First-principles data

DFT-HSE06 gives the point defect P_O (next to 1 Ca, 1 O and 2 Zr) in CaZr2TeO8 (Cmmm, orthorhombic) (6.25% P) a theoretical width of the largest electronic gap close to EF of 1.456 eV, a theoretical HOMO-LUMO gap of 1.456 eV, a net spin magnetization integrated over the cell of 1 μB and a max. atomic spin moment ms of 0.592 μB. In experiments on ScNbO4 (P2/c), the optical gap is 4.8 eV (from a fit with excitons, not a Tauc plot, at room temperature, by diffuse reflectance, on a powder). DFT-HSE06 predicts that the point defect Fe_Nb in wolframite-type scandium orthoniobate (1 in 4) has a theoretical width of the largest electronic gap close to EF of 2.738 eV, a theoretical HOMO-LUMO gap of 2.738 eV, a net spin magnetization integrated over the cell of 3 μB and a max. atomic spin moment ms of 2.559 μB. DFT-HSE06 predicts that the point defect P_Te in Cu3VSe2Te2 (Cmm2, orthorhombic) (1 in 8) has a theoretical width of the largest electronic gap close to EF of 1.129 eV and a theoretical HOMO-LUMO gap of 0.000 eV. DFT-HSE06 gives Rb2CaCl2I2 (I4/mmm, tetragonal) a theoretical width of the largest electronic gap close to EF of 5.197 eV and a theoretical HOMO-LUMO gap of 5.197 eV. Experimentally, LiNbO3 (R3c) has an optical gap of 3.95 eV (taking the gap as indirect, at an unstated temperature, by optical absorption, on a near-stoichiometric single crystal). DFT-HSE06 gives the point defect In_Li in ferroelectric LN (R3c, rhombohedral) (1 in 8) (remark: doubtful: the moment doesn't fit the electron count, so bands are partly filled on this k-mesh) a theoretical width of the largest electronic gap close to EF of 4.289 eV, a theoretical HOMO-LUMO gap of 0.000 eV, a net spin magnetization integrated over the cell of 0.750 μB and a max. atomic spin moment ms of 0.191 μB. DFT (LDA) predicts that the point defect O_F (site 1 of 3) in CaPdF5 (C2/c, monoclinic) (3.33% O) has a theoretical width of the largest electronic gap close to EF of 0.446 eV. BLYP gives a sheet of SiTe2 a theoretical width of the largest electronic gap close to EF of 1.477 eV and a theoretical HOMO-LUMO gap of 1.477 eV. DFT-HSE06 predicts that Ga5As4Sb (I-4, tetragonal) has a theoretical width of the largest electronic gap close to EF of 1.173 eV and a theoretical HOMO-LUMO gap of 1.173 eV. DFT-HSE06 predicts that the point defect Ag_Si in HfGe2SiO8 (Pm, monoclinic) (1 in 4) has a theoretical width of the largest electronic gap close to EF of 1.818 eV, a theoretical HOMO-LUMO gap of 1.662 eV, a net spin magnetization integrated over the cell of 1 μB and a max. atomic spin moment ms of 0.293 μB. DD-RSH-CAM predicts that PdNiF6 (R-3) has a theoretical width of the largest electronic gap close to EF of 4.477 eV, a theoretical HOMO-LUMO gap of 4.477 eV and a max. atomic spin moment ms of 1.855 μB. DFT-r2SCAN gives the neutral point defect V_O (site 3 of 3) in h-lithium manganese borate (36-atom cell) (remark: not the ground state) a theoretical width of the largest electronic gap close to EF of 2.164 eV and a theoretical HOMO-LUMO gap of 2.164 eV. DFT-PBEsol gives Hg substituting for Zn in ZnBi2MnO6 (R3) (1 in 4) a theoretical width of the largest electronic gap close to EF of 0.810 eV and a theoretical HOMO-LUMO gap of 0.810 eV. rev-vdW-DF2 gives WMo3Se8 (P-6m2, hexagonal) a theoretical width of the largest electronic gap close to EF of 0.812 eV and a theoretical HOMO-LUMO gap of 0.812 eV. When ZnTiO3 (R-3) is measured, the band gap is 3.1 eV. PBEsol+U gives LiNbO3-type zinc metatitanate (R3c, rhombohedral) a theoretical width of the largest electronic gap close to EF of 3.253 eV and a theoretical HOMO-LUMO gap of 3.253 eV. DFT-PBEsol predicts that the point defect Al_Hg (site 1 of 2) in Hg3ZrSe2Br6 (P21/c, monoclinic) (16.7% Al) has a theoretical width of the largest electronic gap close to EF of 1.633 eV and a theoretical HOMO-LUMO gap of 0.000 eV. DD-PBE0 gives Sc7AlN8 (Pmmm, orthorhombic) a theoretical width of the largest electronic gap close to EF of 0.766 eV and a theoretical HOMO-LUMO gap of 0.766 eV. DFT-HSE06 gives the neutral point defect Cs_K in Cs3KCl4 (Cmmm, orthorhombic) (32-atom cell) a theoretical width of the largest electronic gap close to EF of 6.150 eV and a theoretical HOMO-LUMO gap of 6.150 eV. DFT-HSE06 gives K2Sb2SeTe3 (P1) a theoretical width of the largest electronic gap close to EF of 1.548 eV and a theoretical HOMO-LUMO gap of 1.548 eV. M08-HX gives Pt3SnSeS7 (Cm) a theoretical width of the largest electronic gap close to EF of 3.145 eV and a theoretical HOMO-LUMO gap of 3.145 eV. TASK gives In2GaSe2S (P3m1, trigonal) a theoretical width of the largest electronic gap close to EF of 1.229 eV and a theoretical HOMO-LUMO gap of 1.229 eV. rVV10 predicts that NbS2F2 (P-1, triclinic) has a theoretical width of the largest electronic gap close to EF of 1.481 eV and a theoretical HOMO-LUMO gap of 1.481 eV. TASK predicts that a neutral Mg-on-Cl antisite (next to 2 Mg and 1 Mn) in a sheet of Mg2MnCl6 (27-atom cell) (remark: doubtful) has a theoretical width of the largest electronic gap close to EF of 1.528 eV. DFT-HSE06 gives the point defect S_O (next to 1 Mo) in La6MoO12 (R-3, rhombohedral) (2.78% S) a theoretical width of the largest electronic gap close to EF of 3.345 eV and a theoretical HOMO-LUMO gap of 3.345 eV. vdW-DF2 gives the point defect In_Zn in lithium niobate-type zinc metagermanate (1 in 8) a theoretical width of the largest electronic gap close to EF of 0.463 eV and a theoretical HOMO-LUMO gap of 0.000 eV. Measurements on undoped GeSe2 (amorphous, glass) find an optical gap of 2.24 eV (approximate). DFT-HSE06 predicts that Te substituting for Ge in GeSe2 (I-42d) (1 in 16) has a theoretical width of the largest electronic gap close to EF of 2.042 eV and a theoretical HOMO-LUMO gap of 2.042 eV. vdW-DF2 predicts that the neutral point defect Se_i in Cs2SeCl6 (cesium hexachloroselenate(IV)) (Fm-3m, cubic) (36-atom cell) has a theoretical width of the largest electronic gap close to EF of 0.671 eV and a theoretical HOMO-LUMO gap of 0.000 eV. Experimentally, undoped Cd4ZnTe5 (alloy, F-43m) has a band gap of 1.57 eV (300 K, optical transmission cut-on). DFT-r2SCAN predicts that the neutral point defect V_Cd (site 1 of 4) in Cd4ZnTe5 (Cm, monoclinic) (30-atom cell) has a theoretical width of the largest electronic gap close to EF of 1.327 eV and a theoretical HOMO-LUMO gap of 0.000 eV. When undoped MgCu2SiS4 (Pmn21) is measured, the band gap is 3.2 eV (powder, UV/Vis/NIR diffuse reflectance). r2SCANh predicts that the point defect Ca_Mg in wurtzite-stannite MgCu2SiS4 (1 in 4) has a theoretical width of the largest electronic gap close to EF of 2.989 eV and a theoretical HOMO-LUMO gap of 2.989 eV. evGW0@r2SCAN predicts that the point defect Cr_Si in wurtz-stannite Cu2HgSiS4 (1 in 4) has a theoretical width of the largest electronic gap close to EF of 0.948 eV and a theoretical HOMO-LUMO gap of 0.948 eV. DFT-PBEsol predicts that the neutral point defect V_O (next to 1 Te) in Ba2La2CoTe2O12 (R-3, rhombohedral) (38-atom cell) (remark: doubtful) has a theoretical width of the largest electronic gap close to EF of 0.278 eV. DFT-HSE06 gives the neutral point defect V_Se (next to 3 K, 1 Sr and 2 Th) in K2SrThSe4 (P2/m, monoclinic) (32-atom cell) a theoretical width of the largest electronic gap close to EF of 2.140 eV and a theoretical HOMO-LUMO gap of 0.587 eV. Experiment gives Tl4SiS4 (phase not stated) a band gap of 2.2 eV. DFT-PBEsol predicts that Tl4SiS4 (Cc) has a theoretical width of the largest electronic gap close to EF of 1.706 eV and a theoretical HOMO-LUMO gap of 1.706 eV.